First-principles data

Zr2Al (I4/mcm) was studied in r2SCAN, where its computed energy gap equals 0.0 eV. When Zr2Al (phase not stated) is measured, the band gap is 0 eV (metallic, no gap).
rhombohedral TaBGe2 (R3m) was studied in PET-OMat-S (machine-learned potential), where its elastic constant C11 equals 175.3 GPa, its elastic constant C12 equals 85.13 GPa, its elastic constant C13 equals 55.63 GPa, its elastic constant C33 equals 146.2 GPa and its elastic constant C44 equals -73.10 GPa.
Within PBE+U, orthorhombic Na2LiCrF7 (Ima2) is found to have a formation energy of -2.9 eV atom⁻¹.
orthorhombic PdNiGe2 (Pmn2_1) (+1.8% shear strain between [100] and [001]) was studied in PBEsol, where its density of states within about 0.2 eV of the Fermi energy equals 0.310 states/eV per atom, its strain energy Es equals 1.013 meV atom⁻¹ and its σ_shear equals 1.264 GPa.
Within PBEsol, cubic ordered CuI0.25Cl0.75 (P-43m) (remark: without LO-TO splitting) is found to have a maximum zone-center phonon frequency (no LO-TO splitting) of 236 cm⁻¹.
Within r2SCAN, tetragonal ordered Sc0.25Ga0.25Al0.5N (P4/mmm) (remark: doubtful) is found to have a me* of 0.28 m₀.
Within EAM (force field), hexagonal MgPb (P6_3/mmc) is found to have an average volume per atom of 30 Å³ per atom.
HfSTe (P-3m1) (on the lattice of MoSTe) was studied in r2SCAN, where its density of states within about 0.2 eV of the Fermi energy equals 0.745 states/eV per atom.
Within PBE, rhombohedral Zr3Si3N8 (R3) (on the lattice of Zr3Ge3N8) (remark: doubtful) is found to have a directional harmonic mean hole mass ⟨1/mh*⟩⁻¹ of 2.385 m₀.
Within PBEsol, K3Ca2SbO6 (Fddd) is found to have an average volume per atom of 15 Å³ per atom.
monoclinic ordered AlAs0.5Sb0.5 (Cm) (Cm order with 50% unlike pairs) was studied in PBEsol, where its directional harmonic mean hole mass ⟨1/mh*⟩⁻¹ equals 0.190 m₀ and its total energy minus that of the Cm configuration in which 44% of pairs are unlike equals 4.124 meV atom⁻¹.
Within PBE, Mn5Si3 (P63/mcm) (on the lattice of Nb5Si3) (remark: doubtful: the average over energy may be far from the value at the Fermi level itself, and can even change the other way) is found to have a density of states within about 0.4 eV of the Fermi energy of 0.720 states/eV per atom.
Al2SbBi (Pm) (Pm order with 44% unlike pairs) was studied in PBEsol, where its cell length a equals 7.654 Å, its lattice constant b equals 4.429 Å, its c lattice constant equals 10.83 Å, its ρ equals 5.219 g/cm^3, its ⟨dNN⟩ equals 2.691 Å and its cell angle beta (conventional cell) equals 90.07 deg.
ZnSnO2 (I4mm) was studied in HSE06@PBE, where its computed energy gap equals 2.0 eV.
Within SevenNet-l3i5 (machine-learned potential), orthorhombic Pb4Sn2Bi2O13 (Imm2) is found to have a formation energy of -1.2 eV atom⁻¹.
trigonal PdFe2Co (P3m1) was studied in r2SCAN+rVV10, where its density of states within about 0.2 eV of the Fermi energy equals 0.608 states/eV per atom, its avg. Fermi velocity vF equals 3.789 10⁵ m/s, its DOS spin polarization near EF equals -54.91 % and its maximum local spin moment equals 3.026 μ_B.
Within PBEsol, trigonal ordered Cd0.5Hg0.5S (P3m1) (+1% uniaxial strain along [0001]) is found to have a lowest zone-center optical phonon frequency (negative if imaginary) of 33.26 cm⁻¹.
purple plague (AuAl2) (Fm-3m) (+1% uniaxial strain along [111], other dimensions held) was studied in EAM (force field), where its lowest zone-center optical phonon frequency (negative if imaginary) equals 161.7 cm⁻¹.
Within GFN1-xTB (tight binding), WMo3S4Se4 (Pm) (-3% biaxial strain in the (001) plane) (remark: doubtful: it relaxed to a cell whose proportions differ from the given one's by over 8%) is found to have a directional harmonic mean hole mass ⟨1/mh*⟩⁻¹ of 1.330 m₀, a strain energy Es of 19.79 meV atom⁻¹ and an average in-plane stress (tensile positive) of -5.978 GPa.
monoclinic TaVSe5 (Pm) was studied in PBE, where its average volume per atom equals 34 Å³ per atom.
trigonal YScInN3 (P3m1) (+3% biaxial strain in the (0001) plane, other dimensions held) was studied in PBE, where its total (electronic + ionic) dielectric constant equals 88.
Within PBE, hexagonal LiGd2ZnIn2 (P-6m2) is found to have an average volume per atom of 24 Å³ per atom.
altaite (PbTe) was studied in r2SCAN+rVV10, where its computed energy gap equals 1.0 eV. Measurements on PbTe (Fm-3m) find a band gap of 0.19 eV (rock salt, 4 K, earlier experiment).
Within LDA, trigonal Te (P3_221) (at 1.5 GPa) (remark: without LO-TO splitting) is found to have a maximum zone-center phonon frequency (no LO-TO splitting) of 125 cm⁻¹. Experiment gives Te (crystalline tellurium (helical chains), P3121) at ambient pressure a highest zone-centre phonon of 144 cm⁻¹ (Raman spectroscopy).
tetragonal Ba2RuNbO6 (P4/mmm) (+3% uniaxial strain along [110]) was studied in HSE03, where its net spin moment equals 0.1 μB/atom.
orthorhombic Pd3Nb2Se8 (Pbam) (+1% biaxial strain in the (001) plane) was studied in PBEsol, where its strain energy Es equals 0.446 meV atom⁻¹ and its average in-plane stress (tensile positive) equals 0.396 GPa.
Ga6P3AsSb2 (Pm) was studied in PBEsol, where its average volume per atom equals 23 Å³ per atom.
Co2Cu3 (R-3m) (+0.5% biaxial strain in the (0001) plane) was studied in PBE, where its density of states within about 0.2 eV of the Fermi energy equals 0.871 states/eV per atom, its DOS spin polarization near EF equals -61.33 %, its maximum local spin moment equals 1.668 μ_B, its strain energy Es equals 0.685 meV atom⁻¹ and its average in-plane stress (tensile positive) equals 1.817 GPa.
ZrCoSb (F-43m) (on the lattice of ZrCoBi) was studied in r2SCAN, where its net spin moment equals 0.0 μB/atom.
CaZn3O4 (R3m) (-1.2% uniaxial strain along [11-20]) was studied in rigid-ion Morse (force field), where its strain energy Es equals -7.660 meV atom⁻¹ and its uniaxial tensile stress (negative in compression) equals 0.775 GPa.
Zn2SnSiO6 (R3) (+2.4% biaxial strain in the (0001) plane) was studied in PET-OMAD-S (machine-learned potential), where its strain energy Es equals 15.08 meV atom⁻¹ and its average in-plane stress (tensile positive) equals 9.598 GPa.
6H-SiC (started as P63mc) was studied in PBEsol, where its computed energy gap equals 1.9 eV. As measured, it has a band gap of 3.0 eV (6H, 300 K).